Calculated properties

Compound & Space group & System & Theory & Result & measured \\
\hline
CuPt-ordered In$_{0.5}$Ga$_{0.5}$P & - & -0.75% biaxial strain in the (0001) plane & MACE-MPA-0+D3(BJ) (machine-learned potential) & lowest optical phonon at the zone centre (negative if imaginary) 64.92 cm⁻¹ & - \\
BaCdF$_{2}$Cl$_{2}$ & R-3m, No. 166 & - & SevenNet-l3i5 (machine-learned potential) & energy of formation -2.16 eV per atom & - \\
NiWO$_{4}$ & P2/c, No. 13 & +0.75% uniaxial strain along [001] & PET-OMat-S (machine-learned potential) & volume 11.2 Å³ per atom & unstrained NiWO4 (P2/c): volume = 10.65 Å³/atom (diffraction) \\
Sr2IrO4 & I4/mmm & at 1.5 GPa & GGA-PBE & density of states within about 0.2 eV of the Fermi level 0.545 states/eV per atom & - \\